Computed values

IrNi3Ge2 (space group P3m1) / PET-OMat-S (machine-learned potential) (remark: without LO-TO splitting) / highest phonon wavenumber at q = 0 (without LO–TO splitting): 294 cm-1
Ca1 Cu3 Te4 (space group P-43m) / SevenNet-l3i5 (machine-learned potential) / polycrystalline P-wave velocity: 3.077 km/s / shear sound speed (polycrystalline): 1.394 km/s / Debye temperature derived from elastic moduli: 156.8 K
Co2Si-type Ni2Ge / PET-OMat-S (machine-learned potential) / cell volume per atom: 11.9 Å³/atom
Zr3Si5C6Ge2 (space group P3m1) / hybrid DFT (HSE06) / calculated energy band gap: 0.00 eV
Ga3 La1 Ni1 (space group I4mm), uniaxially strained by +1.5% along [001] / DFT (r2SCAN) / cell volume per atom: 18.8 Å³/atom
Al1 Mg2 Ti1 (space group P4/mmm) / MACE-MPA-0 (machine-learned potential) / ΔHf: -0.06 eV atom⁻¹
Ga2 V1 Zn1 (space group I-4m2), uniaxially strained by -1.2% along [001] / PET-MAD-S 1.6 (machine-learned potential) / cell volume per atom: 14.0 Å³/atom
ordered Cs0.75Rb0.25I (space group Im-3m) / DFT-PBEsol (remark: without LO-TO splitting) / highest phonon wavenumber at q = 0 (without LO–TO splitting): 71 cm-1
Ca2SnBiO6 (space group R3) / DFT-PBEsol / ΔHf: -2.11 eV atom⁻¹
Cd1 O7 Si2 Ti1 (space group C2), lattice fixed to that of CdZrSi2O7 / DFT (r2SCAN) / mean nearest-neighbour distance: 1.736 angstrom / mean distance d_avg of the 6 nearest atoms from the Ti site: 2.027 angstrom
β-BeO, +1% equibiaxial strain in (100) / mBEEF / orientationally averaged effective hole mass (harmonic average): 1.248 m_e / median of the energy distribution of optical transitions: 15.35 eV / E_strained − E_unstrained: 1.802 meV atom⁻¹ / average in-plane stress (σxx + σyy)/2 (tensile > 0): 4.465 GPa
Lu1 Sb5 Y4 (space group I4/m) / MACE-MPA-0 (machine-learned potential) / ΔHf: -1.14 eV atom⁻¹
Pt3 S1 Se3 Te2 (space group Cm) / vdW-DF-C09 / DOS near EF (about ±0.2 eV): 0.246 states/eV per atom
ordered TiP0.5Sb0.5 (space group P63/mmc), uniaxially strained by -2% along [11-20] / MVS / DOS near EF (about ±0.2 eV): 0.334 states/eV per atom
Co3 Ti1 (space group Fm-3m) / DFT-PBEsol / reflectivity at 589 nm: 59.26 % / n at 589 nm: 3.723 / imaginary refractive index (589 nm): 3.774 / n at 193 nm: 0.660 / imaginary refractive index (193 nm): 2.144
Na2SeO4 (space group Cmcm), +0.75% uniaxial strain along [010] / DFT-PBEsol / orientationally averaged effective hole mass (harmonic average): 3.253 m_e / E_strained − E_unstrained: 0.087 meV atom⁻¹ / uniaxial tensile stress (negative in compression): 0.465 GPa
Be1 P2 (space group P21/c), +0.5% equibiaxial strain in (010) / DFT-PBEsol / calculated energy band gap: 0.91 eV
Sn4GeS4Se6 (space group P3m1), +2.4% uniaxial strain along [0001] / MACE-MPA-0+D3(BJ) (machine-learned potential) / cell volume per atom: 24.2 Å³/atom
Sc4As3P (space group Pm-3m) / DFT (r2SCAN) / ΔHf: -1.63 eV atom⁻¹
Ag2 Cd1 Se1 Si1 Te3 (space group Cm), ordering with Cm symmetry, 50% of pairs unlike / PBE0-1/3 / calculated energy band gap: 2.29 eV
InNiSb (space group F-43m) / DFT (r2SCAN) / cell length a: 6.223 angstrom / D_calc: 8.136 g/cm^3 / mean nearest-neighbour distance: 2.695 angstrom
Co1 Ge1 Pt1 Si3 (space group R3m) / MACE-MPA-0 (machine-learned potential) / B0: 156 GPa
In2 N1 Sc6 (space group Fm-3m) / WC / DOS near EF (about ±0.2 eV): 0.958 states/eV per atom
S (space group Pnnm), +0.8% biaxial strain in the (010) plane / r²SCAN+D3(BJ) / cell length a: 4.665 angstrom / length of lattice vector b: 9.083 angstrom / unit cell dimension c: 14.65 angstrom / D_calc: 2.059 g/cm^3 / mean nearest-neighbour distance: 2.050 angstrom / shortest S nearest-neighbour distance: 2.049 angstrom [experimental value: S (Pnnm): a = 4.725, b = 9.104, c = 14.532 Å (diffraction, on the paper's own axes); unstrained S (cyclododecasulfur (S12), orthorhombic, Pnnm): density 2.04 g/cm³ (single crystal)]